formula, space group, case, theory, remark, result, expt.
Pt2W, Immm, -, r2SCAN, -, "near-Fermi-level density of states (DOS, window half-width ≈ 0.2 eV) 0.534 states/eV per atom; mean carrier speed at the Fermi energy 5.835 10⁵ m/s", -
rocksalt zirconium mononitride, -, -, PBE, -, "near-Fermi-level density of states (DOS, window half-width ≈ 0.2 eV) 0.335 states/eV per atom; mean carrier speed at the Fermi energy 10.22 10⁵ m/s; G_VRH 151.1 GPa; E_Hill 377.1 GPa; second-order elastic constant C11 528.8 GPa; second-order elastic constant C12 109.5 GPa", "shear modulus = 157 GPa (cubic rocksalt), Young's modulus = 510 GPa (fcc), C11 = 471 GPa (rock salt), C12 = 88 GPa (rock salt)"
ordered Sr0.5Ca0.5TaO3, P4/mmm, -, PW91, -, "near-Fermi-level density of states (DOS, window half-width ≈ 0.2 eV) 0.245 states/eV per atom", -
MoTaSe4, P-6m2, biaxially strained by -1.5% in the (0001) plane, PBE+D3(BJ), -, "near-Fermi-level density of states (DOS, window half-width ≈ 0.2 eV) 0.438 states/eV per atom; strain energy 6.632 meV per atom; mean in-plane normal stress in the tension-positive convention -3.370 GPa", -
ordered Sn0.25Ge0.75, P-4m2, uniaxial strain ε = -1% along [110], PBEsol, -, "near-Fermi-level density of states (DOS, window half-width ≈ 0.2 eV) 0.054 states/eV per atom; strain energy 0.615 meV per atom; tension-positive uniaxial stress -0.775 GPa", -
PdCo3Fe4, Im-3m, -, PBEsol, -, "near-Fermi-level density of states (DOS, window half-width ≈ 0.2 eV) 1.030 states/eV per atom; spin polarization near EF -70.47 %; G_VRH 49.77 GPa; E_Hill 138.5 GPa; second-order elastic constant C11 221.7 GPa; second-order elastic constant C12 207.2 GPa", -
NiPdCoFe3, Amm2, -, PBE, -, "near-Fermi-level density of states (DOS, window half-width ≈ 0.2 eV) 0.817 states/eV per atom; spin polarization near EF -65.04 %; max. atomic spin moment ms 2.767 μB", -
LaNi2B2C, I4/mmm, -, rSCAN, -, "near-Fermi-level density of states (DOS, window half-width ≈ 0.2 eV) 0.353 states/eV per atom", -
SnHfSe4, P-4m2, at p = 1.5 GPa, PBE, -, "near-Fermi-level density of states (DOS, window half-width ≈ 0.2 eV) 0.205 states/eV per atom", -
NbVCN, P3m1, biaxially strained by -1.5% in the (11-20) plane, r2SCAN+rVV10, -, "near-Fermi-level density of states (DOS, window half-width ≈ 0.2 eV) 0.515 states/eV per atom; mean carrier speed at the Fermi energy 3.614 10⁵ m/s", -
HgZnSTe, R3m, -, r2SCAN, -, "near-Fermi-level density of states (DOS, window half-width ≈ 0.2 eV) 0.029 states/eV per atom", -
ZrMoN2, P-6m2, at 5 GPa, WC, -, "near-Fermi-level density of states (DOS, window half-width ≈ 0.2 eV) 0.521 states/eV per atom; mean carrier speed at the Fermi energy 2.750 10⁵ m/s", -
Mn6Ni2CN, P4/mmm, -, PBE, -, "near-Fermi-level density of states (DOS, window half-width ≈ 0.2 eV) 0.633 states/eV per atom; spin polarization near EF -19.94 %; max. atomic spin moment ms 2.686 μB", -
CaMnBi2, P4/nmm, +3% shear strain between [110] and [001], r2SCAN, not the ground state, "near-Fermi-level density of states (DOS, window half-width ≈ 0.2 eV) 0.531 states/eV per atom; spin polarization near EF -25.28 %; max. atomic spin moment ms 4.136 μB", "unstrained CaMnBi2 (P4/nmm): ordered moment = 3.68 μB (single crystal, for Mn, 50 K, single-crystal neutron diffraction)"
MnFePt2, Pmmm, -, PBEsol, not the ground state, "near-Fermi-level density of states (DOS, window half-width ≈ 0.2 eV) 0.885 states/eV per atom; mean carrier speed at the Fermi energy 3.436 10⁵ m/s; spin polarization near EF -37.01 %; max. atomic spin moment ms 3.507 μB", -
SnAl2PbO6, P-3m1, -, LAK, -, "near-Fermi-level density of states (DOS, window half-width ≈ 0.2 eV) 0.070 states/eV per atom", -
Co2Pd, P63/mmc, -, PBE, -, "near-Fermi-level density of states (DOS, window half-width ≈ 0.2 eV) 1.157 states/eV per atom; spin polarization near EF -78.64 %; max. atomic spin moment ms 1.900 μB", -
cobalt aluminide, Pm-3m, at the lattice parameters of RuAl, PBE, -, "near-Fermi-level density of states (DOS, window half-width ≈ 0.2 eV) 0.584 states/eV per atom; mean carrier speed at the Fermi energy 2.919 10⁵ m/s; spin polarization near EF 50.76 %; G_VRH 50.68 GPa; E_Hill 125.8 GPa; second-order elastic constant C11 113.7 GPa", "unstrained CoAl (B2, Pm-3m): Young's modulus = 294 GPa"
antifluorite Be2Si, -, -, PW91, -, "near-Fermi-level density of states (DOS, window half-width ≈ 0.2 eV) 0.136 states/eV per atom", -
InLi3, Fm-3m, uniaxial strain ε = -1.5% along [110], PBE, -, "near-Fermi-level density of states (DOS, window half-width ≈ 0.2 eV) 0.399 states/eV per atom; mean carrier speed at the Fermi energy 8.460 10⁵ m/s; strain energy 0.428 meV per atom; tension-positive uniaxial stress -0.442 GPa", -
V2AgScO6, I-42m, -, PBE, -, "near-Fermi-level density of states (DOS, window half-width ≈ 0.2 eV) 0.372 states/eV per atom; spin polarization near EF 95.19 %; max. atomic spin moment ms 0.996 μB", -
Au3PtCo2Fe2, P4mm, -, PBEsol, -, "near-Fermi-level density of states (DOS, window half-width ≈ 0.2 eV) 0.614 states/eV per atom; spin polarization near EF -51.90 %; max. atomic spin moment ms 3.025 μB", -
SmSbTe, P4/nmm, shear strain of +2.25% between the [110] and [001] directions, WC, -, "near-Fermi-level density of states (DOS, window half-width ≈ 0.2 eV) 2.691 states/eV per atom; spin polarization near EF 82.11 %; max. atomic spin moment ms 5.456 μB", -
barium monogermanide, Cmcm, -, PBE, -, "near-Fermi-level density of states (DOS, window half-width ≈ 0.2 eV) 0.340 states/eV per atom", -